- Cs2MgSn3Se8 [P212121]: AM05 a-axis length 7.993 Å, lattice constant b 13.777 Å, unit-cell parameter c 18.587 Å; vs experimental value: a = 7.905, b = 12.766, c = 18.474 Å (293 K, diffraction, on the paper's own axes)
- hexagonal chromium gallium carbide (Cr2GaC) [P63/mmc, No. 194]: LDA net spin moment 0.00 μB/atom
- FeSi2 [Cmce]: r²SCAN+D3 a-axis length 9.761 Å, lattice constant b 7.673 Å, unit-cell parameter c 7.720 Å; vs experimental value: a = 9.877, b = 7.8, c = 7.832 Å (300 K, neutron powder diffraction, on the paper's own axes)
- B20 iron germanide [P213, No. 198]: vdW-DF3-opt2 Fe spin moment 1.12 μB; vs experimental value: ordered moment 1 μB (for Fe)
- tetragonal Tl4CdI6 [P4/mnc, No. 128]: r²SCANh calculated lowest direct bandgap 2.98 eV; vs experimental value: band gap 2.8 eV
- LaVO4 [P21/c]: HSE mean atomic volume 13.9 Å³/atom; vs experimental value: volume 13.90 Å³/atom (293 K, diffraction)
- monoclinic praseodymium calcium oxyborate (Ca4PrO(BO3)3) [Cm, No. 8]: PBE0 (remark: 4f levels left out) calculated band gap 6.78 eV
- weissbergite (TlSbS2) [P-1]: vdW-DF-cx ΔHf -0.36 eV atom⁻¹